Simulation summary

[r2SCAN+DMFT at 600 K with a fixed double counting] Fe2VGa in Fm-3m, double counting: fixed, bands: r2scan, kelvin: 600: relative DMFT spectral weight of the magnetic ions at the poorer gap edge (taken as 0 for no gap or a gap set by a wide band) = 0.00 %
[r2SCAN+rVV10] AgPb₃Se₃Br in Pm-3m, (211) surface plane (remark: perhaps lowered by a distortion): surface energy per unit area = 0.29 J/m2
[r²SCAN] TcAu₂Tl₅ in P4/nmm: maximum magnetic moment on an individual atom = 2.15 μB, magnetisation μ0M = 0.00 T, magnitude of the spin polarization at the Fermi level = 0.00 %, energy of the lowest non-ferromagnetic order relative to the ferromagnetic state = -20 meV per magnetic atom
[r²SCAN] cotunnite-type calcium fluoride: volume = 12.3 Å^3/atom [measured: CaF2 (Fm-3m): volume 13.58 Å³/atom (diffraction)]
[r²SCAN] Zr2TiN4 in Fd-3m: D_calc = 5.32 g/cm^3, energy of cohesion = 6.66 eV atom⁻¹
[r²SCAN] SrRh₂Se₄ in Pca2₁: magnetic moment per atom = 0.00 μB/atom
[r²SCAN] K₅Ba₃Nb₄Mo₄O₂₄ in C2: D_calc = 5.64 g/cm^3, energy relative to competing phases = 5 meV atom⁻¹, energy of cohesion = 5.84 eV atom⁻¹, DOS at the Fermi level = 0.21 per eV per atom
[r2SCAN+U+rVV10] Bi4Co4Ga4O21 in P-3, no spin: D_calc = 7.77 g/cm^3
[r2SCAN+rVV10] strontium arsenate (Sr₃(AsO₄)₂) in R-3m: heat of formation = -2.58 eV atom⁻¹ [measured: formation enthalpy -3317.1 kJ/mol (298 K)]
[an optimally tuned hybrid with spin-orbit coupling] ZrSn₂O₄ in I4/mmm: calculated band gap = 1.75 eV
[r²SCAN] Nb₁₂WMn₃ in Fm-3: D_calc = 8.72 g/cm^3, energy relative to competing phases = 20 meV atom⁻¹, energy of cohesion = 5.93 eV atom⁻¹, DOS at the Fermi level = 0.74 per eV per atom
[r²SCAN] Y₂ScFe₆Os₃B₆ in R-3m: magnetic moment per atom = 0.66 μB/atom
[r²SCAN] CaNb6Ga in Cmcm: heat of formation = -0.10 eV atom⁻¹
[r2SCAN+rVV10] Hg₅GaP₂O in P-1: heat of formation = -0.40 eV atom⁻¹
[r2SCAN+rVV10] MoMn₃As₃ in C2/m: D_calc = 6.95 g/cm^3, energy relative to competing phases = 32 meV atom⁻¹, energy of cohesion = 4.02 eV atom⁻¹, DOS at the Fermi level = 0.41 per eV per atom
[r²SCAN] Sr-gehlenite (Sr₂Al₂SiO₇) in P-42₁m, (201) surface plane: surface energy per unit area = 1.06 J/m2